Simulation summary

Cu2HPS4 (P1)
functional: PBEsol
m_e*: 0.49 m₀

ScZr12Zn3 (P4/mmm), hafnium-for-zirconium substitution (site 3 of 5), 1 in every 24 substituted
functional: r²SCAN+SOC
N(E) within ~0.4 eV of E_F: 1.001 states/eV per atom

Co5Ni (Pm)
functional: rSCAN
magnetic moment: 1.60 Bohr magnetons per atom

cobalt metal (Co) (Fm-3m), lead at a substitutional site, 1 in every 27 substituted
functional: r²SCAN
N(E) within ~0.4 eV of E_F: 0.786 states/eV per atom
electron spin polarization in an energy window around E_F: -70.07 %
largest single-site spin moment (m_max): 1.872 μ_B

Ta3NbRh12 (Im-3m)
functional: MACE-MPA-0 (machine-learned potential)
average volume per atom: 14.9 Å3/atom

SrPtZn (P4/nmm)
functional: PBEsol
N(E) within ~0.2 eV of E_F: 0.347 states/eV per atom
modulus of rigidity (Hill average): 23.37 GPa
Young's modulus (Voigt–Reuss–Hill average): 62.29 GPa
stiffness matrix element C11: 92.46 GPa
stiffness matrix element C12: 35.80 GPa
stiffness matrix element C13: 55.50 GPa

Ca6IrAg5 (C2/m), Cd substituting for Ag (next to 8 Ca), 1 in 15
functional: PBEsol
substitution energy: 0.08 eV

Sr4CdCuP2As2 (Cm)
functional: SevenNet-0 (machine-learned potential)
S-wave velocity of the polycrystalline material: 2.053 km s⁻¹
Θ_D (elastic): 225.4 K

CaIrGaAl (R3m)
functional: r²SCAN+SOC
remark: doubtful: it includes the strain energy of another functional's geometry
formation energy: -0.67 eV atom⁻¹

Cu2SnCl6 (R3), iodine-for-chlorine substitution (site 2 of 2), 1 in every 24 substituted
functional: r²SCAN+D3(BJ)
unit cell dimension a: 6.400 Å
unit-cell parameter c: 17.85 Å
average nearest-neighbor distance at the doped site: 2.490 Å
volume change per atom: 2.746 %

FeIr4Al3 (P4/mmm), neutral missing aluminum atom (site 3 of 3), periodic cell with 32 atoms
functional: PBEsol+DMFT
maximum long-time d-shell magnetic moment in the paramagnetic phase: 2.937 μ_B
largest instantaneous d-shell magnetic moment: 3.077 μ_B

LiAl2Pt3Pd6 (C2/m)
functional: HSE06
formation energy: -0.64 eV atom⁻¹

CaAuIn (Pnma)
functional: r²SCAN
unit cell dimension a: 7.371 Å
lattice constant b: 4.600 Å
unit-cell parameter c: 8.445 Å
experimental value: a = 7.382, b = 4.594, c = 8.394 Å (diffraction, on the paper's own axes)

HfZrCS (R3m), neutral missing sulfur atom, periodic cell with 28 atoms
functional: PBEsol
N(E) within ~0.4 eV of E_F: 0.237 states/eV per atom

Mg2MnIr5B2 (P4/mbm)
functional: PBEsol
remark: not the ground state
N(E) within ~0.4 eV of E_F: 0.370 states/eV per atom
electron spin polarization in an energy window around E_F: 36.49 %
largest single-site spin moment (m_max): 2.826 μ_B

SrLa2S2F4 (I4/mmm), (100) surface, 4.0 Å film
functional: SevenNet-l3i5 (machine-learned potential)
γ_surf: 0.50 J m-2

(10-11) Co2PdNi2 surface (R-3m), film thickness 6.6 Å
functional: r²SCAN+rVV10
remark: doubtful: it includes the strain energy of another functional's geometry
γ_surf: 2.50 J m-2

cobalt monosilicide (CoSi) (Pnma), (100)-oriented surface, film thickness 7.9 Å
functional: r²SCAN+rVV10
magnetic moment: 0.47 Bohr magnetons per atom

(11-20) InGa2B2Sb5 surface (R3m), film thickness 6.1 Å
functional: LDA
theoretical energy band gap: 0.00 eV

In2Ga2BAs5 (Cm)
functional: PBEsol
modulus of rigidity (Hill average): 39.00 GPa
Young's modulus (Voigt–Reuss–Hill average): 98.44 GPa
VRH Poisson's ratio: 0.262
empirically predicted hardness H_V: 5.889 GPa
longitudinal sound speed in the polycrystalline material: 4.661 km s⁻¹
S-wave velocity of the polycrystalline material: 2.647 km s⁻¹

Sr3SeF3 (R-3), Cl substituting for F, 1 in 12
functional: r²SCAN
unit cell dimension a: 7.409 Å
unit-cell parameter c: 21.22 Å
mean dopant–neighbour distance over the 4 closest atoms: 2.880 Å
volume change per atom: 3.655 %

(101) Ag2In2Sn surface (P4/mbm), film thickness 7.6 Å
functional: PBEsol
γ_surf: 0.54 J m-2

CsCu3S2 (P-3m1), selenium-for-sulfur substitution, 1 in every 12 substituted
functional: HSE06
theoretical largest spacing between adjacent energy levels near the Fermi level: 2.849 eV
theoretical energy separation between the highest filled and lowest empty states: 2.849 eV

(110) V2MoFe surface (Fm-3m), film thickness 8.3 Å
functional: HSE06
vacuum work function: 4.83 eV